monoclinic HfO$_{2}$, Na substituting for Hf (Na$_{\mathrm{Hf}}$), charge -2, spin 1/2, about C1 symmetry, nucleus: O with 1 O at 2.15 Å and 4 Hf at 2.19 to 2.31 Å, 2.15 Å from the atom with the most spin by HSE (remark: this charge is never the stable one) -> ¹⁷O Fermi contact term -67.7 MHz, ¹⁷O axial hyperfine parameter b with A∥ = a + 2b -45.0 MHz, e²qQ/h for ¹⁷O -4.13 MHz, asymmetry parameter η 0.08, Voronoi spin population of the atom 0.270 electrons, spin-up minus spin-down s occupation in the atom's PAW sphere 0.010 electrons
amorphous InGaZnO$_{4}$ generated with a cooling rate of 270 K/ps, O atom (bonded to 2 Ga and 1 Zn; 2.54 Å from the defect) at interstitial H (charge -1; as a hydroxyl; nearest metals Zn at 2.5 Å, In at 2.7 Å, Ga at 2.9 Å, In at 3.0 Å and In at 3.0 Å) by HSE06 on r²SCAN geometries (remark: such values missed their lab check; a learned potential made the glass; it may ionize in a larger cell; metals trap two of the electrons, and in HSE06 such forms are almost never as stable as charge +1) -> C_Q(¹⁷O) 5.41 MHz
SiO2 on Si(111), Si atom (bonded to 3 O at 1.61 to 1.66 Å and 1 Si at 2.55 Å; 1.4 Å from the defect's centre; 2.8 Å into the amorphous SiO2 from the interface) at an O vacancy (charge 0; 3.8 Å into the amorphous SiO2 from the interface) in a stack by r²SCAN ΔSCF on HSE06 geometries (remark: atoms' shifts narrowly missed their lab check; one small model of the interface; the frozen core made Si's shifts 12% too large in test molecules) -> ΔBE (Si 2p, same atom, with defect minus without) -0.59 eV
gas-phase reaction Cu(hfac)2(NH3) → Cu(hfac)2 + NH3, hfac: hexafluoroacetylacetonato by a collision-limit estimate on ωB97M(2)//PBE0-D3(BJ) (remark: not checked against measurements) -> upper-bound log10 k(p→∞) at 200 °C, with k in s⁻¹ 9.7, upper-bound log10 k(p→∞) at 300 °C, with k in s⁻¹ 10.9, upper-bound log10 k(p→∞) at 400 °C, with k in s⁻¹ 11.7
cation-deficient wurtzite ZnO with 2.08% of cation sites vacant to compensate Sc on 4.17% of cation sites, stress-free, single Zn$_{45}$Sc$_{2}$O$_{48}$ special quasirandom structure, collective polarization reversal through the hexagonal-BN-like intermediate by HSE06 on r²SCAN+rVV10 geometries (remark: not checked against measurements) -> ΔE$_{sw}$ (switching barrier) 98.6 meV per formula unit
amorphous-phase Ga$_{2}$O$_{3}$, Ga atom (with a share of the trapped electrons; neighbours O at 1.98, 1.99 and 2.20 Å; nearest metal Ga at 2.96 Å; 1.98 Å from the defect) at interstitial H (charge -1; as a hydroxyl; nearest metals Ga at 2.0 Å, Ga at 2.5 Å, Ga at 2.5 Å, Ga at 3.1 Å and Ga at 3.7 Å) by HSE06 on r²SCAN geometries (remark: such values missed their lab check; a learned potential made the glass; metals trap two of the electrons, and in HSE06 such forms are almost never as stable as charge +1) -> ⁷¹Ga C_Q 33.2 MHz, electric field gradient asymmetry parameter 0.83
Pt$_{2}$Si [#139] by RPBE -> cell parameter a 3.989 Å, lattice parameter c 6.048 Å [observed: a = 3.933, c = 5.91 Å]
TiO$_{2}$ in its rutile form, (110) film strained 50% of the way to the lattice of SnO2, space group Ima2, the ideal rutile cell's axes a ≤ b by LDA (remark: not checked against measurements; the cell is polar, so this may be a frozen ferroelectric's response; its symmetry isn't settled; undoped rutile TiO2 comes out much too soft) -> polarization estimated from nominal ionic charges 33.1 μC/cm²
an isolated pair of neutral F and Mo atoms, lowest electronic state found, spin-unrestricted by scalar-relativistic r²SCAN -> S² expectation value at an internuclear distance of 0.2 Å 0.75, S² expectation value at an internuclear distance of 0.25 Å 0.75, S² expectation value at an internuclear distance of 0.3 Å 0.75, S² expectation value at an internuclear distance of 0.35 Å 0.75, S² expectation value at an internuclear distance of 0.4 Å 0.75, S² expectation value at an internuclear distance of 0.45 Å 0.75
MoI$_{3}$(ads) on the mixed Mo–Si termination of tetragonal MoSi$_{2}$(110) by rev-vdW-DF2 (remark: this method missed its lab check on binding energies) -> harmonic Gibbs free energy of adsorption at 10 Pa and 200 °C -4.30 eV, harmonic Gibbs free energy of adsorption at 10 Pa and 300 °C -4.00 eV, harmonic Gibbs free energy of adsorption at 10 Pa and 400 °C -3.70 eV
amorphous SiO2, one NH3 molecule, at one cell's bottleneck, in a ring of 9 Si and 9 O atoms, centred 1.99 Å from the nearest atom of the undisturbed glass, closest contact H to O 2.14 Å by transition-state theory on r²SCAN+rVV10 (remark: not checked against measurements; a learned potential made the glass; a lower path may be missing; uncertain by an order of magnitude or more; a real film may be far more permeable) -> decadic logarithm of the gas permeability coefficient in mol·m⁻¹·s⁻¹·Pa⁻¹ for that cell at infinite dilution and 200 °C -18.4, decadic logarithm of the gas permeability coefficient in mol·m⁻¹·s⁻¹·Pa⁻¹ for that cell at infinite dilution and 400 °C -17.5, decadic logarithm of the gas permeability coefficient in mol·m⁻¹·s⁻¹·Pa⁻¹ for that cell at infinite dilution and 900 °C -16.5
CH$_{3}$O* → CH$_{3}$* + O* on Ru/Si-terminated RuSi(110) with the CsCl structure by harmonic transition-state theory on optB88-vdW//rev-vdW-DF2 (remark: the same calculation in rev-vdW-DF2 missed its lab check on barriers; the program warned about an electronic state) -> decadic logarithm of the forward rate coefficient in s⁻¹ at 200 °C -3.0, decadic logarithm of the forward rate coefficient in s⁻¹ at 300 °C -0.2, decadic logarithm of the forward rate coefficient in s⁻¹ at 400 °C 1.9, log10 of the reverse reaction rate per site in s⁻¹ at unit coverages and 300 °C -1.4
a-In-Ga-O (cation ratio In:Ga = 2:1), In atom (bonded to 5 O at 2.11 to 2.24 Å), pristine structure from quench run 2 by HSE06 on r²SCAN geometries (remark: such values missed their lab check, which had only other elements; a learned potential made the glass; the sign means little, as η is near 1) -> ¹¹⁵In NQCC (C_Q) -196 MHz
single Bi atom on bicrystalline freestanding monolayer h-BN, 21.8° tilt boundary, 5-7 ring structure with N-N bonds, adsorbed from above, 96-atom sheet supercell by r²SCAN+rVV10 (remark: the cell has a second, opposite boundary) -> ε$_{HOMO}$ relative to E$_{vac}$ on the atom's side -5.39 eV, lowest unoccupied eigenvalue aligned to the electrostatic vacuum potential on the atom's side -2.87 eV
Cl_i defect in amorphous In-Ga-Zn oxide, cation ratio In:Ga:Zn = 5:1:6, three-coordinate chloride site when q = -1, r(Zn–Cl) = 2.33, 2.47 and 2.65 Å, E$_{C}$ − E$_{F}$ = 0, ½Cl$_{2}$ reference state by r²SCAN (remark: a learned potential made the glass; not checked against measurements; one site in one model) -> defect formation energy, q = -1 -0.40 eV
vacuum-separated ZrO$_{2}$ (001) slab containing 4 cation planes and constructed from the non-centrosymmetric orthorhombic structure (space group Pca2_1), polar axis along c, 2 H$_{2}$O adsorbed on each surface and 1 H⁺ transferred from the positive to the negative surface per 27 Å² cell by one-shot HSE06 on r²SCAN+rVV10 orbitals and geometries (remark: this method missed its lab check; sensitive to the arrangement of H; the k-mesh can miss a band edge) -> ionization energy (IE) from the bulk VBM at the face with positive polarization charge 6.84 eV, IP (bulk VBM, P⁻ surface) 6.45 eV